BaC₁₇Sc₂₂ (P1̄)
functional: r²SCAN
density: 3.50 g/cm³
cohesive energy: 6.03 eV/atom

PtRbTe (P2₁3)
functional: r²SCAN
volume: 31 Å³/atom

AlFeO₈P₂ (C2)
functional: r2SCAN+U
net moment: 0.0 μB/atom

cinnabar HgTe
functional: HSE06+D3
volume: 29 Å³/atom
lab value: HgTe (F-43m): volume = 33.50 Å³/atom (diffraction)

C₄Hf₃N₂TaZr₂ (Pmma)
functional: GGA-PBEsol
bulk modulus: 272 GPa

Zn8In3Ga5O20 (R3m)
functional: r²SCAN
depth of the self-trapped hole's level: 0.90 eV
hole self-trapping energy: 0.36 eV

AgMoS₄V (Cmcm)
functional: r2SCAN+rVV10
shear modulus: 31 GPa
Young's modulus: 82 GPa

Mn₂SiTa (Fm3̄m)
functional: r2SCAN+rVV10
bulk modulus: 263 GPa

Ra4HfZr2TaO12 (P4/mmm)
functional: r²SCAN
volume: 15 Å³/atom

LiSSbSe (Cc)
functional: r2SCAN+rVV10
bulk modulus: 27 GPa

AgFeO₃ (Pnma), element: O
functional: r2SCAN+U
energy of a vacancy of O in a face: -0.14 eV

H₃Mo₁₆Ta₂Te₂₄ (P1̄), (001) surface
functional: r²SCAN
surface energy: 0.3 J/m2

AlNiSi (F4̄3m), (111) surface
functional: RPBE
adsorption energy of H by RPBE: -0.45 eV

As₆Mg₄Rh₇ (Im3̄m), (111) surface
functional: r²SCAN
remark: on the Rh side of (111), next to Rh
barrier to splitting adsorbed CH4 in r2SCAN: 1.08 eV
barrier to splitting gaseous CH4 in r2SCAN: 0.97 eV
energy of CH4's fragments side by side in r2SCAN: 0.32 eV
transition-state energy for splitting CH4 in r2SCAN: 0.97 eV

Hg8Cd7PdO16 (P21/c), no spin
functional: HSE
volume: 17 Å³/atom

GeHfZr₂ (P4₂/n), (001) surface
functional: GGA-PBEsol
surface energy: 1.9 J/m2

Be2GeSiP4 (I-42m), (100) surface
functional: r2SCAN+rVV10
surface energy: 1.5 J/m2

Al₂N (R3m), helium interstitial
functional: r²SCAN
binding energy of one added He atom: -1.86 eV
volume that one added He atom takes up: 6.0 Å³
change of the cell's net moment with one He atom added: 0.00 μB

ordered InSb₀.₂₅As₀.₂₅P₀.₅ (C2), (112̄) surface
functional: r2SCAN+rVV10
surface energy: 0.7 J/m2

Ba2NbSi2 (Ibam)
functional: r2SCAN+rVV10
mean energy of a set of vacancies: 2.32 eV

O₂Pb (Pnma)
functional: r²SCAN
density: 9.93 g/cm³
energy above competing phases: 65 meV/atom
cohesive energy: 3.73 eV/atom
states at Fermi level: 0.02 per eV per atom
lab value: O2Pb (P42/mnm): cohesive energy = 970.7 kJ/mol (standard enthalpy of atomisation at 298 K); O2Pb (β, P42/mnm): density = 9.63 g/cm³

DyOCl (P4/nmm), (001) surface
functional: r²SCAN
adsorption energy of H2O by r2SCAN: -0.60 eV

IO₆Rb₃Sr (R3̄c)
functional: r²SCAN
energy of formation: -1.6 eV/atom

CuPd7S8 (P-4)
functional: r²SCAN
energy of formation: -0.4 eV/atom

ScTe₃ (P3m1)
functional: r2SCAN+D4
energy of formation: -0.7 eV/atom

Hf₉N₂₄Ta₇ (Pm)
functional: r²SCAN
calculated band gap: 0.0 eV

Al₄Ba₆Mg₁₉ (Immm)
functional: r²SCAN
bulk modulus: 30 GPa

HgRh2S4 (P-3m1)
functional: r²SCAN
net moment: 0.0 μB/atom

BaBi₂O₄ (C2/m), (001) surface
functional: r2SCAN+U
surface energy: 0.1 J/m2

HINa₂ (P3₁21), spin-unpolarized
functional: r2SCAN+rVV10
density: 2.81 g/cm³
cohesive energy: 2.36 eV/atom

Lu₂O₇Si₂ (P4₁2₁2), copper interstitial
functional: the study of a defect (r2SCAN, against HSE06's band edges)
defect's formation energy in mid-gap, under the growth that favours it: 2.68 eV
mid-gap cost of interstitial Cu from its element: 2.68 eV

Cs₂N₄Sn₂W (R3̄)
functional: HSE
calculated least direct gap: 2.43 eV